DFT results

At the DFT (LDA) level, GeSi₂N₄ (P2₁/m) (-0.8% biaxial strain in the (001) plane) shows a calculated smallest direct gap of 3.741 eV. At the DFT-HSE06 level, GaAl7P8 (Pm) (-2% uniaxial strain along [010]) shows a calculated smallest direct gap of 2.733 eV. At the GW (G0W0 from PBE) level, CuPt-ordered GaAlAs₂ shows a calculated smallest direct gap of 1.450 eV. At the GW (G0W0 from PBE) level, anatase TiO₂ (started as C2/c) shows a calculated smallest direct gap of 3.954 eV. In the lab, it shows a smallest direct gap of 3.98 eV (anatase, experiment quoted from earlier work).